DFT results

Calculations on Ba3AlAs3 (space group Cmce) with DFT (PBEsol) yield a lattice parameter a of 19.72 Å, a lattice parameter b of 6.815 Å and a lattice parameter c of 13.21 Å. As measured, it has a = 19.854, b = 6.864, c = 13.285 Å (200 K, diffraction, on the paper's own axes).
With PET-MAD-S 1.6+D3(BJ) (machine-learned potential), we obtain for a sheet of BiSbI6 (space group P312) (2 layers) an energy of cleavage of 0.2 J/m^2.
With SevenNet-l3i5 (machine-learned potential), we obtain for hcp Co (space group P63/mmc) an average volume per atom of 11 A^3/atom. When Co (P63/mmc) is measured, the volume is 11.08 Å³/atom (diffraction).
With LAK, we obtain for a (110)-oriented surface of zinc-blende aluminum arsenide (22.3 Å film) a valence band maximum below the vacuum level of 5.7 eV. Measurements on AlAs (F-43m) find an ionisation energy of 6 eV.
Calculations on Al3 Ga1 Mg1 O12 Zn5 (space group Cm, no. 8) with DFT (PBE) yield an average volume per atom of 11 A^3/atom.
Calculations on Mg4AsBr3Cl2 (space group P-62m) with PET-OMAD-S+D3(BJ) (machine-learned potential) yield a bulk elastic modulus of 35 GPa.
With PBE0@PBE, we obtain for the (11-20) surface of ZnSiN2 (space group R3m) (9.3 Å film) a calculated band gap of 3.2 eV.
With DFT (PBE), we obtain for Al8 As2 P3 Sb3 (space group P3m1, no. 156) a lattice parameter a of 4.110 Å and a lattice parameter c of 27.14 Å.
Calculations on a (001)-oriented surface of rock-salt magnesium sulfide (space group Fm-3m, no. 225) (15.5 Å film) with SCAN yield a surface energy σ of 0.5 J/m^2.
With MACE-MPA-0 (machine-learned potential), we obtain for Mo1 N3 Ti1 Zr1 (space group Pm, no. 6) a Hill-averaged shear modulus G_H of 101.5 GPa, an aggregate Young's modulus Y (VRH) of 267.8 GPa, a ν (Hill average) of 0.319, a longitudinal sound velocity v_l (polycrystalline) of 7.337 km/s, a polycrystalline transverse sound velocity of 3.780 km/s and a θ_D from the mean sound velocity of 570.1 K.
Calculations on Th2S3-type titanium(III) oxide with DFT-LDA (remark: doubtful: the gap is so narrow that the bands may be crossed or inverted) yield a calculated band gap of 0.1 eV. In experiments on Ti2O3 (R-3c), the band gap is 0.1 eV.
With HSE06 hybrid DFT, we obtain for a sheet of MgAl2H8 (space group P-3m1) (3 layers) an E_vac − E_CBM of 2.8 eV.
Calculations on S_Mo^{0} in a sheet of molybdenum disulphide (MoS2) (under -2.4% of biaxial strain in its plane, 36-atom cell) with DFT (PBEsol) yield a valence band maximum below the vacuum level of 5.5 eV.
Calculations on L12 PdAu3 with rev-vdW-DF2 yield an average volume per atom of 17 A^3/atom.
With r2SCAN+rVV10, we obtain for the (001) surface of LaMnSi2 (space group Cmcm) (8.0 Å film) a magnetization M of 0.7 Bohr magnetons per atom.
Calculations on V_In^{0} (site 2 of 2) in indium monosulfide (InS) (space group R3m, no. 160) (28-atom cell, S-rich) with DFT-LDA (remark: doubtful: it includes the strain energy of another functional's geometry) yield a formation energy of 1.7 eV.
Calculations on the (10-10) surface of CoAl (space group R-3m) (6.2 Å film) with DFT (PBE) yield a N(E) within ~0.2 eV of E_F of 0.959 states/eV per atom, a spin polarisation near the Fermi level of -32.08 % and a maximum site-projected spin moment of 1.042 Bohr magnetons.
Calculations on a (001) film of Cu (about 14 Å thick, with Pd for the outermost Cu) with DFT-LDA yield a N(E) within ~0.2 eV of E_F of 0.466 states/eV per atom.
Calculations on ordered Cs0.75Rb0.25H (space group Pm-3m, no. 221) with DFT (PBEsol) yield a m_e* of 0.46 m0.
Calculations on a (001)-oriented surface of Al2 Ni1 (space group Immm, no. 71) (16.0 Å film) with r2SCAN meta-GGA yield a N(E) within ~0.2 eV of E_F of 0.438 states/eV per atom.
Calculations on C1 Si6 Sn1 (space group Pm, no. 6) with DFT-LDA (remark: doubtful: the cell and its end members may not have kept one structure) yield a ΔH_mix relative to SnSi3 (P21/m) and CSi3 (P21/m) of -224.3 meV/atom.
With DFT (PBEsol), we obtain for a (100)-oriented surface of Al1 As1 Ni2 (space group Pmn21, no. 31) (7.0 Å film) an electron work function of 4.7 eV.
With DFT (PBE), we obtain for V_Tl^{0} in Cr2 Tl1 (space group I4/mmm, no. 139) (27-atom cell, Tl-rich) (remark: doubtful: it includes the strain energy of another functional's geometry) a formation energy of 0.0 eV.
Calculations on ordered Mo0.25W0.75Se3 (space group P4, no. 75) with r2SCAN+rVV10 (remark: doubtful: it includes the strain energy of another functional's geometry) yield a ΔH_mix relative to WSe3 (P4/ncc) and MoSe3 (P4/ncc) of -0.470 meV/atom.
With DFT-LDA, we obtain for a sheet of GeAsSe (space group Pnna) (1 layer) a valence band maximum below the vacuum level of 5.9 eV.
With DFT (PBEsol), we obtain for Sc2InAlN4 (space group C2/m) (remark: doubtful: it includes the strain energy of another functional's geometry) a ΔE_f of -1.5 eV/atom.
Calculations on Bi substituting for Se (next to 3 Hg and 1 Zn) in HgZnSe2 (space group P3m1) (1 in 16) with DFT (PBEsol) (remark: doubtful: the moment doesn't fit the electron count, so bands are partly filled on this k-mesh) yield a net μ_spin per cell of 0.669 Bohr magnetons and a maximum site-projected spin moment of 0.145 Bohr magnetons.
Calculations on the (010) surface of TaNbC2 (space group R-3m) (6.3 Å film) with DFT (PBE) yield a N(E) within ~0.2 eV of E_F of 0.413 states/eV per atom.
Calculations on In2Ga6Te3Se5 (space group P3m1) with PET-OMat-S+D3(BJ) (machine-learned potential) yield a Hill-averaged shear modulus G_H of 16.54 GPa, an aggregate Young's modulus Y (VRH) of 41.52 GPa, an elastic constant C11 of 75.27 GPa, an elastic constant C12 of 21.95 GPa, an elastic constant C13 of 10.08 GPa and an elastic constant C33 of 37.73 GPa.
Calculations on a (100)-oriented surface of ordered PbS0.5Se0.5 (space group P4/nmm, no. 129) (6.4 Å film) with r2SCAN meta-GGA yield a ⟨d_NN⟩ of 2.699 Å, a slab thickness between the outermost nuclei of 4.230 Å and a minimum interatomic distance of 2.507 Å.
With DFT-LDA, we obtain for Pb_Ag (next to 1 Ag and 6 In) in Ag3 In4 Sb1 (space group Pm, no. 6) (16.7% Pb) a N(E) within ~0.4 eV of E_F of 0.384 states/eV per atom.
Calculations on C2 Hf2 N3 Ti3 (space group I4/mmm, no. 139) with MACE-MPA-0 (machine-learned potential) yield an elastic constant C44 of 152.9 GPa and a ν (Hill average) of 0.236.